{"formula": "interstitial H2 molecule in amorphous In-Ga-Zn oxide (In:Ga:Zn = 2:2:1)", "case": "mean of void-adjacent sites", "xc": "HSE06 (relaxed in HSE06) + transition-state theory with r2SCAN prefactors", "remark": "a learned potential made the glass; not checked against measurements", "log10 of the lowest-barrier hop rate per second for H2 migration, charge 0, at 100 °C": 2.6, "log10 of the lowest-barrier hop rate per second for H2 migration, charge 0, at 250 °C": 5.5, "log10 of the lowest-barrier hop rate per second for H2 migration, charge 0, at 400 °C": 7.0}
{"formula": "bare Rh(111) surface", "case": "O atom (bonded to C) of intact adsorbed COS, surface coverage 1.01 nm⁻²", "xc": "PBEsol ΔSCF on r2SCAN+rVV10 geometries", "remark": "its lab check passed, but had no case like this; at best metastable, as a reacted form is lower", "O 1s binding energy (referenced to the Fermi level, calibrated to one measured line) [eV]": 532.53}
{"formula": "amorphous 1:3:2 indium-gallium-zinc oxide", "case": "O atom (bonded to 2 In and 1 Ga; 3.71 Å from the defect) at an O vacancy holding one H (charge +1; as H on metal; the missing O was bonded to 2 Ga and 1 Zn; nearest metals Ga at 1.9 Å, Zn at 1.9 Å, Ga at 2.4 Å, Ga at 3.7 Å and Zn at 3.9 Å)", "xc": "r²SCAN", "remark": "not checked against measurements; a learned potential made the glass; without the cell's charged background, about 0.2 eV higher per unit of positive charge; with the core hole its sign may differ", "O 1s binding energy shift without final-state effects, relative to the O average in the defect-free film [eV]": -0.80, "initial-state contribution to the O 1s binding energy shift, referenced to the same atom with no defect present [eV]": 0.09}
{"formula": "wurtzite ZnO", "sg": "P63mc", "case": "P on O's site, charge 0, spin 1/2, about C1 symmetry, nucleus: O with 4 Zn at 1.97 to 1.99 Å, 3.29 Å from the atom with the most spin", "xc": "r2SCAN on HSE06 geometries", "nuclear quadrupole coupling constant of ¹⁷O [MHz]": -0.56, "∫(ρ↑ − ρ↓) dV over the atom's Voronoi cell [electrons]": 0.041}
{"formula": "InGaZnO4 in the amorphous state", "case": "In atom (with a share of the trapped electrons; neighbours O at 2.16, 2.23, 2.32 and 2.39 Å; nearest metal Ga at 3.30 Å; 3.45 Å from the defect) at interstitial H (charge -1; as a hydroxyl; nearest metals Ga at 2.4 Å, Ga at 2.5 Å, Ga at 2.7 Å, In at 2.8 Å and Ga at 2.9 Å)", "xc": "r2SCAN ΔSCF", "remark": "not checked against measurements; a learned potential made the glass; it may ionize in a larger cell; metals trap two of the electrons, and in HSE06 such forms are almost never as stable as charge +1; without the cell's charged background, about 0.2 eV higher per unit of positive charge", "In 3d core-level binding energy shift relative to the In average in the defect-free film [eV]": -1.15}
{"formula": "hydroxylated m-HfO2(-111) with terminal and bridging OH coverages of 2.3 and 2.3 nm⁻²", "case": "C atom (bonded to 3 H and Al, and to Hf of the surface) of intact adsorbed AlMe2(OiPr), surface coverage 0.76 nm⁻²", "xc": "r2SCAN+rVV10", "smallest bonded C–H distance [Å]": 1.09, "d_max(C–H) [Å]": 1.10, "bond length d(C-Al) [Å]": 2.08, "adsorbate–surface C–Hf bond length [Å]": 2.55, "height relative to the topmost heavy atom of the surface before adsorption [Å]": 0.7}
{"formula": "D022 VAl3", "xc": "rev-vdW-DF2", "ΔEf [eV per atom]": -0.28, "experiment": "formation enthalpy -111 kJ/mol (at 298 K, by calorimetry)"}
{"formula": "wurtzite AlN alloyed with Er at 4.17% of the cation sites", "case": "unstressed single-domain crystal, disorder represented by a single Al46Er2N48 quasirandom cell", "xc": "GGA-PBEsol", "remark": "not checked against measurements", "C11 [GPa]": 356, "C12 [GPa]": 135, "C13 [GPa]": 112, "C33 [GPa]": 328, "C44 [GPa]": 104}
{"formula": "bare Ir(111) surface", "case": "O atom (in CO; bonded to C; one of 2 alike) of the adsorbed product of the step W(CO)5* → W(CO)4* + CO* (earlier: W(CO)6 dissociates at its bond to CO), surface coverage 0.98 nm⁻²", "xc": "r2SCAN on r2SCAN+rVV10 geometries", "remark": "the product may have lower forms", "ground-state q_Bader(O) [e]": -1.11, "Bader charge on O in the core-hole state, including the charge of the hole [e]": -0.69, "number of electrons gained by the adsorbate on core-hole formation from Bader analysis, which overestimates the charge transfer": 0.97}
{"formula": "Ga2O3 in the amorphous state", "case": "Ga atom (neighbours O at 1.80, 1.82, 1.84 and 1.85 Å; nearest metal Ga at 2.83 Å; 2.65 Å from the defect) at interstitial H (charge 0; as H on metal; nearest metals Ga at 1.8 Å, Ga at 2.2 Å, Ga at 2.6 Å, Ga at 2.8 Å and Ga at 3.4 Å)", "xc": "LAK on r2SCAN geometries", "remark": "a learned potential made the glass; this form is never the stable one in HSE06", "s-projected atomic spin population (PAW sphere) [electrons]": -0.001, "l = 1 projected spin population in the atom's PAW augmentation sphere [electrons]": -0.002, "d spin density integrated over the atom's PAW sphere [electrons]": 0.000}
{"formula": "Ti–Sb pair (neutral atoms, isolated)", "case": "lowest-energy state found, μ > 0 for Sb(δ+) polarity", "xc": "scalar-relativistic r2SCAN", "net electric dipole at a pair distance of 0.6 Å [D]": -3.97, "net electric dipole at a pair distance of 0.7 Å [D]": -2.93, "net electric dipole at a pair distance of 0.8 Å [D]": -2.62, "net electric dipole at a pair distance of 0.9 Å [D]": -3.06, "net electric dipole at a pair distance of 1 Å [D]": -5.36, "net electric dipole at a pair distance of 1.1 Å [D]": -5.01}
{"formula": "quartz (SiO2)", "sg": "P3_221", "case": "(C_O + B_Si) complex, charge -1, spin 1, about C1 symmetry, nucleus: O with 1 B at 1.47 Å and 1 Si at 1.58 Å, 2.48 Å from the atom with the most spin", "xc": "HSE", "local p-channel spin population (PAW-sphere projection) [electrons]": 0.036}
{"formula": "the aqueous cleavage of the Ge-O bond of GeCl2(OH)-OGeH3 (a cluster model of GeO2) by OH⁻", "case": "3 further explicit waters, etchant at 1 mol/L, associative path", "xc": "LC-ωPBE-D3(BJ)/SMD//B3LYP-D4", "remark": "this method missed its lab check", "activation free energy at 25 °C (largest rise from the reactants or any earlier minimum) [kJ/mol]": 58.5, "log10 of the Eyring rate constant per bond (s⁻¹) at 25 °C and 1 M etchant": 2.5}
{"formula": "*SiHF3 → *SiHF2 + *F on t-WSi2(112) (tetragonal phase, Si-terminated)", "xc": "harmonic transition-state theory on r2SCAN+rVV10//rev-vdW-DF2", "remark": "the same calculation in rev-vdW-DF2 missed its lab check on barriers", "base-10 logarithm of the forward reaction rate constant in s⁻¹ at 200 °C": 3.4, "base-10 logarithm of the forward reaction rate constant in s⁻¹ at 300 °C": 4.8, "base-10 logarithm of the forward reaction rate constant in s⁻¹ at 400 °C": 5.8, "base-10 logarithm of the per-site reverse rate constant in s⁻¹ at 300 °C and unit coverages": -3.4, "common logarithm of the reaction probability per molecule striking the surface from the gas at 300 °C": -8.3}
{"formula": "Li2PtGa", "sg": "F-43m", "xc": "r2SCAN with spin–orbit coupling", "remark": "not checked against measurements", "Sharvin conductance per unit area through the (001) plane [×10¹⁵ S/m²]": 0.863, "Sharvin conductance per unit area through the (110) plane [×10¹⁵ S/m²]": 0.825, "Sharvin conductance per unit area through the (111) plane [×10¹⁵ S/m²]": 0.825, "ballistic conductance per area, mean over all planes [×10¹⁵ S/m²]": 0.838}
{"formula": "diffusion of the Al self-interstitial along the coincidence interface of Al3Sc(111) with N-terminated TiN(111)", "case": "1:4 lattice match, 0° rotation, strains of -3.4% and -3.4% in TiN", "xc": "GGA-PBEsol", "remark": "the same calculation in r2SCAN missed its lab check; an idealized interface", "migration barrier along [10-1] [eV]": 0.12, "migration barrier along [-12-1] [eV]": 0.12, "lowest-direction migration energy relative to bulk [eV]": 0.08, "migration barrier in the easiest direction minus the bulk's, plus the segregation energy [eV]": -0.51}
{"formula": "the reaction N2H4* → NH2NH* + H* on W(110)", "xc": "rev-vdW-DF2", "r(N···H) of the scissile bond in the transition structure [Å]": 1.39, "imaginary frequency of the transition state (magnitude, rigid slab) [cm⁻¹]": 1401, "q_Bader(ads) at the TS [e]": -0.36, "ZPE correction to the forward barrier [eV]": -0.22}
{"formula": "dissociation of PO2 into PO and O in the gas phase", "xc": "PBE0-D3(BJ)//ωB97X-D3(BJ)", "remark": "not checked against measurements", "BDE(0 K) [eV]": 5.15}
{"formula": "the reaction Ru(cymene)(chd)* → Ru(cyclo[C(CH(CH3)2)CHCHC(CH2)CHCH])(chd)* + H* on Ru(0001) precovered with 3.8 NH per nm²", "case": "1.59 nm² cell, chd: 1,3-cyclohexadiene, cymene: p-cymene", "xc": "rev-vdW-DF2", "r(C···H) of the scissile bond in the transition structure [Å]": 1.43, "imaginary frequency of the transition state (magnitude, rigid slab) [cm⁻¹]": 845, "q_Bader(ads) at the TS [e]": -0.24, "ZPE correction to the forward barrier [eV]": -0.23}
{"formula": "tetragonal PbTiO3(001) thin film (space group P4mm) with platinum (001) top and bottom electrodes shorted together", "case": "25 cation planes thick, ending in TiO2, fcc Pt strained to fit the film, abrupt single-domain model, at the interface that the polarization points away from", "xc": "r2SCAN+rVV10", "remark": "not checked against measurements", "interface distance d from the film's terminal cations to the electrode's first atomic layer [Å]": 2.35, "interface-plane rumpling on the electrode side [Å]": 0.00, "area-normalized Bader charge of the adjacent half-electrode [e/nm²]": 1.62, "mean O Bader charge (outermost O sites of the film) [e]": -1.09, "maximum height of the film's O atoms above its outermost cation plane [Å]": 0.28}
{"formula": "CH3-terminated Si(111) (one CH3 per surface Si atom)", "case": "O atom (in CO2; bonded to C, and to Si of the surface) of reacted CO2 (turned into C2H3O2 (with CH3 from the slab, on Si)), surface coverage 0.87 nm⁻²", "xc": "r2SCAN ΔSCF on r2SCAN+rVV10 geometries", "remark": "other products may be lower", "BE(O 1s) relative to E_vac of the surface prior to adsorption (single-line experimental calibration) [eV]": 536.63}
{"formula": "gaseous CrO2Me2", "case": "name: dimethyldioxochromium", "xc": "r2SCAN-D4//ωB97X-D3(BJ)", "remark": "not checked against measurements", "vertical first electron affinity [eV]": 1.71, "adiabatic electron affinity [eV]": 2.30}
{"formula": "GaP", "case": "(H_i + V_Ga) complex, ground-state configuration in each charge state", "xc": "HSE", "remark": "not checked against measurements", "defect relaxation volume in charge state -2 at EF = E_VBM [Å³]": -6.8, "relaxation volume in charge state -2 with the Fermi level at the conduction band minimum [Å³]": -0.5, "linear strain dependence of the formation energy under in-plane biaxial tension on (001), defect charge -2, Fermi level pinned at the valence band edge [meV/%]": 42, "dE_f/dε for uniaxial stress ∥ [110] (ε > 0 in tension, q = -2, EF = E_VBM, min. over orientations) [meV/%]": 12, "max. dE_f/dε over orientations (uniaxial stress ∥ [110], tensile ε > 0, q = -2, EF = E_VBM) [meV/%]": 29}
{"formula": "gas-phase reaction WF6(NCMe) → WF6 + MeCN", "case": "NCMe: acetonitrile", "xc": "CCSD(T)//PBE0-D3(BJ)", "remark": "a ligand is only loosely held", "bond dissociation enthalpy at 298 K [kJ/mol]": 5.4}
{"formula": "the aqueous cleavage of the Si-O bond of SiF2-O in the ring SiF2O(SiH2O)4 (a cluster model of SiO2) by water (helped by H3PO4)", "case": "3 further explicit waters, etchant at 1 mol/L, associative path", "xc": "ωB97M-V/C-PCM//B3LYP-D4", "remark": "this method missed its lab check", "activation free energy at 25 °C (largest rise from the reactants or any earlier minimum) [kJ/mol]": 70.3, "log10 of the Eyring rate constant per bond (s⁻¹) at 25 °C and 1 M etchant": 0.5}
{"formula": "bare buckled-dimer Ge(100), p(2×2) cell, following fluorine adsorption to 6.3 × 10¹⁴ cm⁻²", "case": "1.28 nm² slab cell", "xc": "r2SCAN+rVV10", "mean net atomic charge (Bader) of added F with 1 Ge neighbours [e]": -0.69, "d(F-Ge), mean for added F bonded to 1 Ge [Å]": 1.733}
{"formula": "amorphous In-Ga-Zn oxide (In:Ga:Zn = 3:1:2)", "case": "O atom (neighbours Zn at 1.89 Å (which has 4 O), In at 2.06 Å (5 O), In at 2.14 Å (5 O), In at 2.52 Å (6 O); 3.4 Å from the defect) at an O vacancy (charge 0; the missing O was bonded to 2 In, 1 Ga and 1 Zn; nearest metals In at 1.5 Å, In at 1.7 Å, Ga at 2.3 Å, Zn at 2.9 Å and Ga at 3.4 Å)", "xc": "HSE06 on r2SCAN geometries", "remark": "such values missed their lab check; a learned potential made the glass; includes a lasting rearrangement of the glass; the sign means little, as η is near 1", "C_Q(¹⁷O) [MHz]": -2.44, "asymmetry parameter of the nuclear quadrupole interaction": 0.94}
{"formula": "interstitial H at the coincidence interface of Al3Sc(111) with two sheets of graphene", "case": "most stable interstitial site, one solute atom per 0.87 nm², matched at 3:16 surface cells, rotated by 30°, graphene strained by 1.8% and 1.8%", "xc": "r2SCAN+rVV10", "remark": "not checked against measurements; an idealized interface, with no sites tried inside the graphene", "segregation energy referenced to an interstitial site in bulk Al3Sc (negative values favor segregation) [eV]": -1.22}
{"formula": "sublimation of crystalline CdCl2 as intact molecules", "case": "layered structure, space group R-3m, 1 formula unit per primitive cell", "xc": "r2SCAN-D4//rev-vdW-DF2", "remark": "the same calculation in rev-vdW-DF2 missed its lab check on differences between like compounds", "ΔE_sub (static, no vibrations) [kJ/mol]": 184.5, "enthalpy change on sublimation at 298 K [kJ/mol]": 181.1, "ΔE_disp (D4 part of the static sublimation energy) [kJ/mol]": 25.0}
{"formula": "BBr + Br⁻ channel of DEA to gaseous BBr2", "xc": "PBE0-D3(BJ)//ωB97X-D3(BJ)", "remark": "not checked against measurements", "thermochemical threshold at 0 K [eV]": -0.17}
{"formula": "gaseous tricarbonyl(methylcyclopentadienyl)manganese (Mn(MeCp)(CO)3)", "case": "C atom (bonded to H, 2 C and Mn; C-C 1.42 to 1.43 Å, C-Mn 2.14 Å; one of 2 alike), isolated molecule", "xc": "PBEsol ΔSCF on r2SCAN+rVV10 geometries", "remark": "its lab check passed, but lacked some of these elements", "carbon 1s ionisation energy referred to the vacuum level and calibrated against one measured line [eV]": 290.87, "ΔEB(C 1s) relative to C bound to 4 H in CH4(g) [eV]": 0.03}
{"formula": "gas-phase reaction Mg(acac)2(PMe3) → Mg(acac)2 + PMe3", "case": "acac: acetylacetonato", "xc": "a collision-limit estimate on ωB97M(2)//PBE0-D3(BJ)", "remark": "not checked against measurements; at the collision or kT/h limit", "log₁₀ of the upper-bound high-pressure-limit rate coefficient in s⁻¹ at 200 °C": 13.0}